Simulation summary

At the MACE-MPA-0 (machine-learned potential) level, trigonal Ta3Nb3C2N4 [P-3m1] shows a cell volume per atom of 11.2 Å³/atom.
According to optB88-vdW, bcc aluminum has a cell volume per atom of 17.3 Å³/atom. As measured, Al (Fm-3m) has a volume of 16.41 Å³/atom (diffraction).
According to DFT-PBE, orthorhombic GeBi2STe3 [Imm2] has a cell volume per atom of 33.3 Å³/atom.
According to AM05, Cs2AgBiF6 [Fm-3m] has a cell volume per atom of 20.8 Å³/atom.
According to DFT-r2SCAN, rhombohedral Ti4Co7Ge3Si3 [R3m] (at p = 4 GPa) has a cell volume per atom of 12.2 Å³/atom.
At the MACE-MPA-0 (machine-learned potential) level, rhombohedral indium cobalt bismuth sulfide (InCo3BiS2) [R-3m] (under biaxial strain of -3% in the (0001) plane) shows a cell volume per atom of 15.9 Å³/atom.
At the SevenNet-0+D3(BJ) (machine-learned potential) level, HfZr2SiO8 [C2/m] shows a cell volume per atom of 11.6 Å³/atom.
According to DFT-PBE, HfTaTiO6 [Imm2] has a cell volume per atom of 10.4 Å³/atom.
According to MACE-MPA-0+D3(BJ) (machine-learned potential), tetragonal In4P2AsSb [P-42m] has a cell volume per atom of 28.6 Å³/atom.
According to DFT-PBE, tetragonal Sc-Co-Ga compound ScCoGa5 [P4/mmm] has a cell volume per atom of 16.3 Å³/atom.
According to RPBE, cubic tungsten triselenide [Pm-3m] has a cell volume per atom of 31.7 Å³/atom.
At the DFT-PBE level, SrTi2ZrO6 [P4/mmm] (at 16 GPa) shows a cell volume per atom of 10.9 Å³/atom.